hybrid DFT (HSE06) gives A15 V3Ir (Pm-3n, cubic) (+1.2% equibiaxial strain in (111)) a volume of 13.4 Å³/atom. When unstrained V3Ir (Pm-3n) is measured, the volume is 13.70 Å³/atom (diffraction).

hybrid DFT (HSE06) gives monoclinic Sc6NiRu2Ir3 (C2/m, monoclinic) a volume of 16.2 Å³/atom.

PET-OMAD-S (machine-learned potential) predicts that rhombohedral CaZnSi2 (R-3m, rhombohedral) has a volume of 19.1 Å³/atom.

DFT-PBEsol predicts that Ta4Nb2Mo3W3 (I4/mmm) has a volume of 16.4 Å³/atom.